When AlB2N3 in I-4m2 ((001) plane strained biaxially by +0.5%) is calculated with HSE06+BSE, the lowest direct exciton binding energy is 0.334 eV and the refractive index at λ = 589 nm from the Bethe–Salpeter equation is 2.184.
When Ag5Sn in P-62m ((0001) plane strained biaxially by -2%) is calculated with PET-OMat-S (machine-learned potential), the softest optical mode frequency at q = 0 (negative if unstable) is 51.27 cm-1.
When Pt2InF8 in C2/m ((010) plane strained biaxially by +1%) is calculated with PET-OMat-S (machine-learned potential), the strain energy E_s is 0.867 meV/atom and the average in-plane stress (tensile positive) is 0.847 GPa.
When Mn2CoIn in P4mm is calculated with PBEsol+SOC, the DOS near E_F (about ±0.2 eV) is 0.802 states/eV per atom, the maximum atom-resolved spin moment is 3.263 Bohr magnetons and the maximum absolute site-resolved orbital moment m_orb is 0.065 Bohr magnetons.
We ran DFT-PBEsol on Zr5NbN6 in P-6m2 and found that its DOS near E_F (about ±0.4 eV) is 0.297 states/eV per atom, its isotropic shear modulus μ (Hill approximation) is 163.2 GPa, its VRH Young's modulus is 408.8 GPa, its elastic constant C11 is 514.9 GPa, its elastic constant C12 is 153.7 GPa and its elastic constant C13 is 146.3 GPa.
When δ-AuSn in P6_3/mmc (uniaxial strain ∥ [1-100]: +1%) is calculated with HISS, the calculated band gap is 0.00 eV. In the lab, unstrained AuSn (B8_1, P63/mmc) shows a band gap of 0 eV (a metal, no gap).
We ran EAM (force field) on Au3Cu in Pm-3m (uniaxial strain ∥ [111]: -1.5%) and found that its strain energy E_s is 1.601 meV/atom and its uniaxial tensile stress (negative in compression) is -2.276 GPa.
When NaMoAl2F6 in Fm-3m is calculated with DFT-HSE06, the softest optical mode frequency at q = 0 (negative if unstable) is -134.7 cm-1.
When GaAt3 in C2/m is calculated with BEEF-vdW, the calculated band gap is 0.66 eV.
We ran AM05 on K5H4F in R-3m and found that its CBM effective mass is 0.53 mₑ.
When Co8Sn in I4/mmm is calculated with DFT-PBEsol, the atomic volume is 11.3 Å3/atom.
When NiHgF6 in R-3 is calculated with B3LYP+SOC, the calculated band gap is 3.50 eV.
When CoIrF6 in R-3 (under 3 GPa) is calculated with PBEsol+SOC, the maximum atom-resolved spin moment is 2.713 Bohr magnetons and the maximum absolute site-resolved orbital moment m_orb is 0.221 Bohr magnetons.
When Ca2HgCuP2 in P-6m2 is calculated with DFT-PBEsol, the DOS near E_F (about ±0.2 eV) is 0.486 states/eV per atom, the isotropic shear modulus μ (Hill approximation) is 27.20 GPa, the VRH Young's modulus is 71.70 GPa, the elastic constant C11 is 134.3 GPa, the elastic constant C12 is 79.79 GPa and the elastic constant C13 is 37.25 GPa.
We ran optB86b-vdW on chalcopyrite silver gallium diselenide in I-42d and found that its atomic volume is 25.0 Å3/atom. Experiment gives it a volume of 24.42 Å³/atom (diffraction).
When Se2I in C2/m is calculated with HSE06+D3(BJ), the calculated minimum direct band gap is 1.511 eV.
When TbRu2B2 in I4/mmm is calculated with DFT-HSE06 (remark: without LO-TO splitting), the highest Γ-point phonon frequency is 586 cm-1.
When ordered Al1.5Ga0.5S3 in P1 is calculated with WC, the CBM effective mass is 0.35 mₑ.
We ran DFT-HSE06 on PbHgSe2 in R3m and found that its calculated minimum direct band gap is 1.217 eV.
We ran SevenNet-l3i5 (machine-learned potential) on Au2Cu2In in C2/m and found that its E_form is -0.07 eV/atom.
We ran DFT-PBEsol on RbLiWO4 in I-4 (uniaxial strain ∥ [001]: -1.2%) and found that its strain energy E_s is 0.154 meV/atom and its uniaxial tensile stress (negative in compression) is -0.227 GPa.
When ordered Mg0.2Zn0.8Se in R3m is calculated with r2SCAN+D4, the atomic volume is 23.2 Å3/atom.
When Hf2LiIn in P4/mmm is calculated with rSCAN, the E_form is 0.08 eV/atom.
We ran DFT (LDA) on Cd2MnI2Cl4 in C2/m and found that its CBM effective mass is 0.42 mₑ.